{"compound": "the reaction cyclo[C(CHCH)CCHCHCH]* → cyclo[C(CCH)CCHCHCH]* + H* on Ir(211)", "method": "optB88-vdW//rev-vdW-DF2", "remark": "not checked against measurements", "ΔrE for separately adsorbed species [eV]": -0.25}
{"compound": "amorphous oxide with a metal composition of In:Ga:Zn = 2:1:1", "system": "In atom (neighbours O at 2.05, 2.06, 2.13, 2.14 and 2.20 Å; nearest metal In at 3.20 Å; 2.44 Å from the defect) at interstitial H (charge +1; as a hydroxyl; nearest metals Ga at 2.3 Å, In at 2.4 Å, Ga at 2.5 Å, Ga at 2.8 Å and In at 3.0 Å)", "method": "LAK ΔSCF on r²SCAN geometries", "remark": "not checked against measurements; a learned potential made the glass; without the cell's charged background, about 0.2 eV higher per unit of positive charge", "In 3d core-level shift (CLS) from the mean In binding energy in the pristine film [eV]": -0.11}
{"compound": "P atom occupying an W site in amorphous W₂N", "system": "site-averaged", "method": "PBEsol on r²SCAN geometries", "remark": "not checked against measurements; a learned potential made the glass; some hops end in hardly any well; only 2 sites gave a value; sites were chosen for an easy hop of the host's atom", "energy barrier for hopping into an adjacent W vacancy [eV]": 1.53}
{"compound": "clean m-HfO₂(001)", "system": "surface Hf atom (bonded to 4 O, and to Br of the adsorbate; 0.8 Å below the adsorbate-free surface's top heavy atom) beside reacted HBr (split into Br (on Hf) and H (on O)), θ = 0.95 nm⁻²", "method": "PBEsol ΔSCF on r²SCAN+rVV10 geometries", "remark": "its lab check passed, but had no case like this; the surface is metastable, as it has a lower form; its calibration, in a metal, may not carry over; other products may be lower; less sure for a transition metal in a compound", "binding energy Eb of the hafnium 4f7/2 level with respect to the vacuum level of the surface without adsorbates (calibrated to one measured line) [eV]": 21.72}
{"compound": "shorted Hf₀.₅Zr₀.₅O₂-based FeCAP (Pca21 phase, (001) orientation) with Rh(001) electrodes", "system": "tFE = 8 cation layers, ordered alloy, Rh (FCC) strained to match the FE, single domain, abrupt metal/FE interfaces, P = 0 for cubic fluorite", "method": "LDA on r²SCAN+rVV10 geometries", "remark": "the same calculation in HSE06 missed its lab check; the electrode is strained by up to 6.2%; an electrode reconstructed", "Schottky barrier for electrons ΦBn (P away from the contact) [eV]": 1.91, "electron barrier height for polarization directed toward the interface [eV]": 2.28, "EF − EV at the interface that the polarisation points away from [eV]": 2.07, "φBp at the interface where P points from the film into the electrode [eV]": 1.71}
{"compound": "surface reaction CHOH(ad) → CH(ad) + OH(ad) on Si-terminated TiSi₂(021) (C49 phase, axis order a < c < b)", "method": "RPBE//rev-vdW-DF2", "remark": "not checked against measurements", "ΔrE for separately adsorbed species [eV]": -2.16}
{"compound": "dissociative electron capture by GaCl(NH₂)₂ in the gas phase giving GaCl(NH₂) + NH₂⁻", "method": "B2GP-PLYP-D3(BJ)//ωB97X-D3(BJ)", "remark": "not checked against measurements", "thermodynamic threshold energy at 0 K [eV]": 3.11}
{"compound": "LiRhAl₂ intermetallic", "space_group": "No. 225", "method": "GGA-PBEsol", "unit-cell parameter a [Å]": 5.981, "experiment": "a = 5.977 Å (diffraction)"}
{"compound": "amorphous In-Ga-Zn oxide (In:Ga:Zn = 1:1:4)", "system": "In atom (bonded to 6 O; 3.50 Å from the defect) at interstitial H (charge -1; as H on metal; nearest metals Zn at 1.7 Å, In at 1.8 Å, Zn at 2.6 Å, Ga at 3.2 Å and Zn at 3.2 Å)", "method": "r²SCAN", "remark": "such values missed their lab check, which had only other elements; a learned potential made the glass; usually not the lowest form at this charge", "¹¹⁵In quadrupolar coupling constant C_Q [MHz]": -346, "EFG tensor asymmetry": 0.57}
{"compound": "an intermediate of the gas-phase protolysis TaCl5 + N2H4 → Ta(NH2NH)Cl4 + HCl", "system": "singlet, whose only reacting bonds are the old H-N and the new Ta-N", "method": "ωB97X-D3(BJ)", "Ta–Cl distance (bond broken in the reaction) [Å]": 4.31, "Ta–Cl Mayer BO (bond cleaved in the reaction)": 0.04, "H–N distance (bond broken in the reaction) [Å]": 1.08, "H–N Mayer BO (bond cleaved in the reaction)": 0.78, "tantalum–nitrogen distance for the bond that the reaction forms [Å]": 2.17, "Ta-N Mayer bond order (bond formed by the reaction)": 1.19}
{"compound": "amorphous Al₂O₃ surface bearing 7.2 OH groups per nm²", "system": "reaction SiMe2(C2H4CF3)(NMe2) → SiMe2(C2H4CF3)* + NMe2* (SiMe2(C2H4CF3)(NMe2) = (dimethylamino)dimethyl(3,3,3-trifluoropropyl)silane), at a gas pressure of 10 Pa, in a 1.11 nm² simulation cell", "method": "transition-state theory on ωB97M-V//r²SCAN+rVV10", "remark": "r2SCAN+rVV10 missed its lab check on sticking probabilities; crowded by its periodic images; one patch of a glass that a learned potential made; other bonds change too; the product can fall back, so it assumes a further step that takes 1 s; the slab has a lower form; with estimated vibrations", "log10 of the net turnover frequency in s⁻¹ at 150 °C, neglecting competing reactions": -19.2, "log10 of the net turnover frequency in s⁻¹ at 250 °C, neglecting competing reactions": -18.6, "log10 of the net turnover frequency in s⁻¹ at 350 °C, neglecting competing reactions": -18.6, "log10 of the net turnover frequency in s⁻¹ at 450 °C, neglecting competing reactions": -18.6}
{"compound": "dissociation step *CHCO → *CH + *CO on the (111) facet of Mo", "method": "rev-vdW-DF2", "remark": "this method missed its lab check", "forward barrier Ea,fwd, referenced to the adsorbed reactant [eV]": 0.53}
{"compound": "isolated neutral Kr–Os diatomic system", "system": "lowest electronic state found, relative to the separated-atom limit", "method": "scalar-relativistic MP2", "remark": "not checked against measurements; lacks spin-orbit coupling, which matters here", "interatomic potential at 1.1 Å [eV]": 143.1, "interatomic potential at 1.2 Å [eV]": 91.54, "interatomic potential at 1.3 Å [eV]": 59.22, "interatomic potential at 1.4 Å [eV]": 38.62, "interatomic potential at 1.5 Å [eV]": 25.36, "interatomic potential at 1.6 Å [eV]": 16.78}
{"compound": "melt-quenched amorphous InGaZnO₄ (quench rate 3 K/ps)", "system": "12 O atoms (those within 4 Å of the defect) at an O vacancy (charge +2; the missing O was bonded to 2 Ga and 1 Zn; nearest metals Ga at 1.9 Å, Zn at 1.9 Å, Ga at 2.0 Å, Zn at 3.2 Å and Zn at 3.3 Å)", "method": "r²SCAN", "remark": "not checked against measurements; a learned potential made the glass; without the cell's charged background, about 0.2 eV higher per unit of positive charge", "average initial-state O 1s BE shift vs. the same atoms in the defect-free cell [eV]": -0.04}
{"compound": "CoSi₂(111) without adsorbates, its outer trilayer consisting of one Co plane between two Si planes", "system": "C atom (bonded to 2 O and C) of intact adsorbed EtCOOH, θ = 0.91 nm⁻²", "method": "r²SCAN on r²SCAN+rVV10 geometries", "remark": "at best metastable, as a reacted form is lower", "Q_Bader of C (ground state) [e]": 1.55, "net Bader charge of the core-ionized carbon atom, core-hole charge included [e]": 0.33, "core-hole-induced increase in the adsorbate's Bader electron count (overestimates CT)": 1.05}
{"compound": "zincblende GaSb", "space_group": "No. 216", "system": "In dopant on a Ga site (In_Ga)", "method": "DD-RSH-CAM", "sole stable charge state [e]": 0.00}
{"compound": "O-atom loss on electron ionization of gaseous SiF₃O (products: SiF₃⁺ + O + 2 e⁻)", "method": "ωB97M-V//ωB97X-D3(BJ)", "remark": "not checked against measurements", "thermodynamic threshold energy at 0 K [eV]": 14.02}
{"compound": "Th at the Ir(111)/N-terminated wurtzite AlN(000-1) coincidence interface", "system": "interfacial solute density of one atom per 0.77 nm², 4:3 surface cells in coincidence at 30°, AlN side strained by 1% and 1%", "method": "r²SCAN", "remark": "this method missed its lab check; an idealized interface, with no sites tried inside the AlN; includes a transfer of charge that parted faces wouldn't have", "free-surface minus interface segregation energy per solute atom (Rice-Wang, negative = embrittling), with the solute on the AlN fracture surface [eV]": -2.97, "change in work of separation per unit area, solute on the AlN fracture surface [J m⁻²]": -0.62}
{"compound": "SiOₓ glass (x = 1.75, simulated as Si₄₀O₇₀)", "system": "reaction Si-Si + HF → Si-F + H-Si of one molecule with one Si-Si bond, single reaction site chosen for low ETS, 2.29 Å bond, first shell of attacked Si: 3 O and 1 Si, of leaving Si: 3 O and 1 Si, θ at the leaving atom = 100°, 109° and 120° relative to the bond", "method": "r²SCAN on r²SCAN+rVV10 geometries", "remark": "the same calculation in r2SCAN+rVV10 missed its lab check on reaction energies; the glass is a bond-switching model", "energy of the product minus that of the free molecule plus the empty glass [eV]": -1.06}
{"compound": "anatase TiO2 with 2 Ce for Ti in 8 formula units", "system": "one quasi-random cell, stress-free, space group P-1, the ideal anatase cell's axes a ≤ b", "method": "r²SCAN+rVV10", "remark": "not checked against measurements; the anatase cell is partly reconstructed", "unit cell parameter a [Å]": 3.725, "unit-cell dimension b [Å]": 3.845, "lattice constant c [Å]": 10.607, "V per formula unit [Å^3]": 37.32, "maximum deviation from 90° of the angles between lattice vectors [°]": 10.3}
{"compound": "Sn vacancy in freestanding monolayer SnO", "method": "HSE", "highest thermodynamically stable charge state [e]": 1, "lower end of the range of stable charges [e]": -2}
{"compound": "gas-phase reaction GaF2 → GaF + F", "method": "r²SCAN-D4//PBE0-D3(BJ)", "remark": "not checked against measurements", "enthalpy of bond dissociation at 298 K [kJ/mol]": 302.6}
{"compound": "wurtzite AlN", "space_group": "P63mc", "system": "interstitial As, charge -1, no free-carrier scattering, 1e20 defects/cm³", "method": "PBEsol (partly with r²SCAN force constants) + T-matrix and Boltzmann transport", "remark": "the same calculation in r2SCAN missed its lab check on dopants that give free carriers; the defect's scattering is probably a little low; rough, as an atom is too loosely held to be harmonic", "⟨τph-def⁻¹⟩ at 2 THz [ns⁻¹]": 210, "⟨τph-def⁻¹⟩ at 3 THz [ns⁻¹]": 270, "⟨τph-def⁻¹⟩ at 4 THz [ns⁻¹]": 180, "⟨τph-def⁻¹⟩ at 6 THz [ns⁻¹]": 190, "⟨τph-def⁻¹⟩ at 8 THz [ns⁻¹]": 200, "⟨τph-def⁻¹⟩ at 12 THz [ns⁻¹]": 200}
{"compound": "amorphous SiO2 with 4.1 OH per nm²", "system": "C atom (in C4H11O2Si; bonded to 3 H and O) of the adsorbed product of the step O-Si(nPr)(OMe)2* + H2O → O-Si(nPr)(OH)(OMe)* + MeOH (earlier: Si(nPr)(OMe)3 binds at O-H and loses OMe as MeOH), coverage 0.69 per nm²", "method": "PBEsol ΔSCF on r²SCAN+rVV10 geometries", "remark": "its lab check passed, but had no case like this; one small patch, and a learned potential made the glass; the surface is metastable, as it has a lower form; the product may have lower forms", "binding energy Eb of the carbon 1s level with respect to the vacuum level of the surface without adsorbates (calibrated to one measured line) [eV]": 291.96}